DFT results

At the OFR2 level, a Ru-on-Ni substitution (Ru_Ni) (site 1 of 2) in trilayer nickelate La-438 (substituted fraction x = 1/6) shows a DOS within ~0.4 eV of EF of 0.246 states/eV per atom, a spin polarisation near the Fermi level of -56.31 %, a total spin magnetic moment of the cell of 5.876 Bohr magnetons and a maximum local spin moment of 1.221 Bohr magnetons.

According to DFT-HSE06, a neutral Sc antisite on the Al site (Sc_Al) in Sc3PtGa2Al3 (space group P-62m) (27-atom host supercell) (remark: doubtful: the average over energy may be far from the value at the Fermi level itself, and can even change the other way) has a DOS within ~0.4 eV of EF of 0.223 states/eV per atom.

At the DFT-PBEsol level, a thin (001)-oriented layer of manganese disilicide (MnSi2) (around 15 angstroms thick, outermost silicon swapped out for germanium) shows a work function φ of 4.86 eV.

At the DFT-HSE06 level, a Hf-on-Zn substitution (Hf_Zn) in indium gallium zinc oxide (InGaZnO4) (space group R3m) (substituted fraction x = 1/4) shows a calculated largest gap near EF of 2.521 eV and a calculated HOMO-LUMO gap of 0.000 eV. Experiment gives undoped InGaZnO4 (R-3m) a band gap of 3.27 eV (powder, optical gap).

At the DFT-HSE06 level, ordered Cd0.5Zn0.5Se (space group C2) shows a calculated largest gap near EF of 1.841 eV and a calculated HOMO-LUMO gap of 1.841 eV. Experimentally, Cd0.5Zn0.5Se (alloy, F-43m) has a band gap of 2.1 eV (experimental value quoted from Adachi's 2009 compilation).

At the DFT-r2SCAN level, Mn5FeCo6 (space group Cmmm) shows a mean atomic volume of 11.5 Å3/atom.

According to DFT-r2SCAN, a neutral He interstitial in Ca6Sn2O (space group P-3m1) (27-atom cell, from the pure elements) has a ΔEf of 1.67 eV.

According to AM05, a vanadium-on-Ni substitution in nickel tantalate (NiTa2O6) (space group P42/mnm) (substituted fraction x = 1/4) (remark: doubtful: the moment doesn't fit the electron count, so bands are partly filled on this k-mesh) has a total spin magnetic moment of the cell of 7.903 Bohr magnetons and a maximum local spin moment of 2.108 Bohr magnetons.

At the DFT-PBEsol level, ordered Ba0.25Sr0.75O2 (space group Immm) shows a conduction-band effective mass of 0.60 mₑ.

At the N12 level, an YCu2As2(11-20) slab (space group P-3m1) (t_film = 6.0 Å) shows a DOS within ~0.2 eV of EF of 0.663 states/eV per atom.

According to DFT-r2SCAN, Sc2SbSe (space group Pnma) has a formation energy from the elements of -1.51 eV per atom.

According to HSE12, a Co-on-Sn substitution (Co_Sn) in Ta3Sn (space group Pm-3n) (x_Co = 12.5%) has a DOS within ~0.4 eV of EF of 0.706 states/eV per atom.

At the TM level, a (110) film of Mg4AgIn5 (about 9 Å thick) shows a work function φ of 4.02 eV.

According to DFT-r2SCAN, Au4AgSn (space group C2/m) has a lattice constant a of 5.080 angstrom, a b-axis lattice constant of 8.910 angstrom, a c-axis lattice parameter of 5.070 angstrom, a volumetric mass density of 15.27 g/cc, an average nearest-neighbor distance of 2.931 angstrom and a ∠(a, c) of the conventional cell of 105.9 degrees.

According to DFT-PBEsol, a neutral vanadium vacancy (Vac_V) (6-fold site) in V11W2 (space group R-3m) (tungsten-rich, 52 atoms/cell) has a ΔEf of 2.35 eV.

According to DFT-r2SCAN, a Fe-on-W substitution (Fe_W) in alpha-tungsten monocarbide (substituted fraction x = 1/18) has a ΔE_sub of 2.59 eV.